{"compound": "Te₂Se", "space_group": "P3m1, trigonal", "method": "r²SCAN+D4", "elastic shear modulus [GPa]": 14, "elastic modulus [GPa]": 35}
{"compound": "W3B", "space_group": "Cmcm", "method": "DFT (r2SCAN)", "elastic shear modulus [GPa]": 138, "elastic modulus [GPa]": 364}
{"compound": "PdNbTe₂", "space_group": "P2₁/c, monoclinic", "method": "r²SCAN+rVV10", "elastic shear modulus [GPa]": 18, "elastic modulus [GPa]": 47}
{"compound": "Fe₂YSi₂", "space_group": "I4/mmm, tetragonal", "method": "DFT (r2SCAN)", "elastic shear modulus [GPa]": 73, "elastic modulus [GPa]": 183}
{"compound": "HfSn15Te16", "space_group": "R-3m", "method": "r²SCAN+rVV10", "elastic shear modulus [GPa]": 18, "elastic modulus [GPa]": 49}
{"compound": "Pr2CoN3", "space_group": "Immm", "method": "r²SCAN+rVV10", "elastic shear modulus [GPa]": 101, "elastic modulus [GPa]": 253}
{"compound": "ordered Hf₀.₂Zr₀.₈N", "space_group": "I4/m, tetragonal", "method": "DFT (r2SCAN)", "elastic shear modulus [GPa]": 157, "elastic modulus [GPa]": 393}
{"compound": "Sc4TaRu5", "space_group": "P4/mmm", "method": "r²SCAN+rVV10", "elastic shear modulus [GPa]": 80, "elastic modulus [GPa]": 208}
{"compound": "MgHgSe2", "space_group": "I-42d", "method": "r²SCAN+rVV10", "elastic shear modulus [GPa]": 15, "elastic modulus [GPa]": 40}
{"compound": "ZrCs₂Ge₃O₉", "space_group": "P6₃/m, hexagonal", "method": "DFT (r2SCAN)", "elastic shear modulus [GPa]": 40, "elastic modulus [GPa]": 98}
{"compound": "Sc₃SiS₂", "space_group": "C2/m, monoclinic", "method": "DFT (r2SCAN)", "elastic shear modulus [GPa]": 64, "elastic modulus [GPa]": 157}
{"compound": "Fe₂LaSi₂", "space_group": "I4/mmm, tetragonal", "method": "DFT (PBEsol)", "elastic shear modulus [GPa]": 77, "elastic modulus [GPa]": 192}
{"compound": "Be₃Co", "space_group": "Fm3̄m, cubic", "method": "DFT (r2SCAN)", "elastic shear modulus [GPa]": 93, "elastic modulus [GPa]": 233}
{"compound": "Sm₂C₃N₆", "space_group": "R3̄c, rhombohedral", "method": "r²SCAN+rVV10", "elastic shear modulus [GPa]": 17, "elastic modulus [GPa]": 48}
{"compound": "NiHf₆Sb₂", "space_group": "P6̄2m, hexagonal", "method": "DFT (r2SCAN)", "elastic shear modulus [GPa]": 78, "elastic modulus [GPa]": 196}
{"compound": "ZnK₂Se₂", "space_group": "Ibam, orthorhombic", "method": "DFT (r2SCAN)", "elastic shear modulus [GPa]": 11, "elastic modulus [GPa]": 30}
{"compound": "Ni₂TiB₄", "space_group": "Immm, orthorhombic", "method": "DFT (r2SCAN)", "elastic shear modulus [GPa]": 170, "elastic modulus [GPa]": 420}
{"compound": "cubic aluminium antimonide", "lab value": "shear modulus = 31.9 GPa, Young's modulus = 83 GPa (polycrystal, 298 K)", "method": "DFT-LDA", "elastic shear modulus [GPa]": 30, "elastic modulus [GPa]": 77}
{"compound": "barium hexafluorohafnate (BaHfF₆)", "space_group": "Cmme, orthorhombic", "method": "DFT (r2SCAN)", "elastic shear modulus [GPa]": 29, "elastic modulus [GPa]": 75}
{"compound": "Hf3PbC2", "space_group": "P63/mmc", "method": "DFT (r2SCAN)", "elastic shear modulus [GPa]": 106, "elastic modulus [GPa]": 260}
{"compound": "TaTiCrO₆", "space_group": "P4₂nm, tetragonal", "method": "DFT (r2SCAN)", "elastic shear modulus [GPa]": 110, "elastic modulus [GPa]": 285}
{"compound": "SnAuLi₆", "space_group": "R3̄m, rhombohedral", "method": "r²SCAN+rVV10", "elastic shear modulus [GPa]": 19, "elastic modulus [GPa]": 48}
{"compound": "MnCdI₄", "space_group": "C2/m, monoclinic", "method": "r²SCAN+U+rVV10", "elastic shear modulus [GPa]": 10, "elastic modulus [GPa]": 25}
{"compound": "InAsS", "space_group": "P2₁/m, monoclinic", "method": "r²SCAN+rVV10", "elastic shear modulus [GPa]": 32, "elastic modulus [GPa]": 82}
{"compound": "Ta₂ZrSe₆", "space_group": "P3̄1m, trigonal", "method": "r²SCAN+D4", "elastic shear modulus [GPa]": 25, "elastic modulus [GPa]": 62}
{"compound": "molybdenum digermanide (MoGe₂)", "space_group": "P6₂22, hexagonal", "method": "DFT (PBEsol)", "elastic shear modulus [GPa]": 115, "elastic modulus [GPa]": 285}
{"compound": "Sn₂InTe₃", "space_group": "P3̄m1, trigonal", "method": "DFT (r2SCAN)", "elastic shear modulus [GPa]": 21, "elastic modulus [GPa]": 55}
{"compound": "Sr₃Cs₂Cl₈", "space_group": "C2/m, monoclinic", "method": "DFT (r2SCAN)", "elastic shear modulus [GPa]": 4, "elastic modulus [GPa]": 12}
{"compound": "Ti₂HfC₂", "space_group": "R3̄m, rhombohedral", "method": "DFT (PBEsol)", "elastic shear modulus [GPa]": 70, "elastic modulus [GPa]": 183}
{"compound": "Al₂Sc₄O₉", "space_group": "P2₁/c, monoclinic", "method": "DFT (r2SCAN)", "elastic shear modulus [GPa]": 70, "elastic modulus [GPa]": 183}
{"compound": "Al₆PdSr", "space_group": "P4/mmm, tetragonal", "method": "DFT (r2SCAN)", "elastic shear modulus [GPa]": 46, "elastic modulus [GPa]": 116}
{"compound": "Sc₄As₃Te", "space_group": "Cmmm, orthorhombic", "method": "DFT (r2SCAN)", "elastic shear modulus [GPa]": 58, "elastic modulus [GPa]": 142}